Compound  Symmetry  System  Method  Remark  ω_max(Γ) [cm⁻¹]  lab value
zinc-blende ZnS  F-43m  at 6 GPa  DFT-PBEsol  without LO-TO splitting  313  ZnS (F-43m) at ambient pressure: highest zone-centre phonon = 278 cm⁻¹ (at 16 K, by Raman scattering)
Cu2AuIn2  P3m1  -  PET-OMat-S (machine-learned potential)  without LO-TO splitting  193  -
Ti4PtAl7  Pmmm  -  EAM (force field)  without LO-TO splitting  296  -
ordered Si0.5Ge0.5  P63/mmc  -  PET-OMat-S (machine-learned potential)  without LO-TO splitting  459  Si0.5Ge0.5 (diamond-type random alloy, Fd-3m): highest zone-centre phonon = 490 cm⁻¹ (film, 300 K, Raman scattering)
RuPt2Ni  P4/mmm  -2.4% uniaxial strain along [110]  DFT-PBEsol  without LO-TO splitting  228  -
ZrTiO4  Cmmm  +1.6% biaxial strain in the (100) plane  DFT-PBEsol  without LO-TO splitting  763  unstrained ZrTiO4 (zirconium titanate, Zr/Ti disordered, Pbcn): highest zone-centre phonon = 790 cm⁻¹ (powder, Raman spectroscopy)
InC  Fm-3m  -  PET-OMat-S (machine-learned potential)  without LO-TO splitting  369  -
NiAs-type NiTe  -  ε_biax = -1.5% in the (0001) plane  DFT (LDA)  without LO-TO splitting  209  -
Sc2InN3  Immm  applied [100]–[010] shear of +6.75%  PET-OMAD-S (machine-learned potential)  without LO-TO splitting  549  -
Li2NiIn  F-43m  lattice fixed to that of Li2PdIn  MACE-MPA-0 (machine-learned potential)  without LO-TO splitting  345  -
Pt2Cu3Al5  P4/mmm  -  DFT-r2SCAN  without LO-TO splitting  368  -
BeF2  P6222  -  DFT-PBEsol  without LO-TO splitting  870  -
AuCuSn2  P-3m1  -  PET-OMAD-S (machine-learned potential)  without LO-TO splitting  209  -
ordered Sn2.5Ge0.5C2  P3m1  -  PET-OMAD-S (machine-learned potential)  doubtful: it relaxed to a cell whose proportions differ from the given one's by over 8%; without LO-TO splitting  636  -
Mg2SiO4  P-3m1  +1% [0001] uniaxial strain  rigid-ion Morse (force field)  without LO-TO splitting  886  unstrained Mg2SiO4 (Fd-3m): highest zone-centre phonon = 834 cm⁻¹ (Raman)
1T-HfS2  -  biaxially strained by +1.6% in the (0001) plane, cell otherwise fixed  PBE+D3(BJ)  without LO-TO splitting  323  unstrained HfS2 (P-3m1): highest zone-centre phonon = 338 cm⁻¹ (Raman at room temperature)
BAlAsSb  R3m  -  DFT-PBEsol  without LO-TO splitting  601  -
Mg3ZnO4  P4/mmm  -4.5% uniaxial strain along [001]  DFT (LDA)  without LO-TO splitting  689  -
hexagonal diamond Si  P63/mmc  +4.5% biaxial strain in the (0001) plane  EDIP (force field)  without LO-TO splitting  624  unstrained Si (4-layer polytype, P63/mmc): highest zone-centre phonon = 516 cm⁻¹ (powder, Raman at room temperature)
B2NP  R3m  ε_biax = -2% in the (0001) plane  DFT (LDA)  without LO-TO splitting  1041  -
Rb2CaH4  I4/mmm  ε_biax = -3% in the (110) plane  PET-MAD-S 1.6 (machine-learned potential)  without LO-TO splitting  1216  -
AuIn4  Ccce  -  PET-OMAD-S (machine-learned potential)  without LO-TO splitting  141  -
vacancy-ordered double perovskite Rb2TeCl6  Fm-3m  -1.2% biaxial strain in the (001) plane  DFT-PBE  without LO-TO splitting  277  unstrained Rb2TeCl6 (Fm-3m): highest zone-centre phonon = 300 cm⁻¹ (powder, Raman)
Cs2InSbBrCl5  I4mm  -  PET-OMat-S (machine-learned potential)  without LO-TO splitting  228  -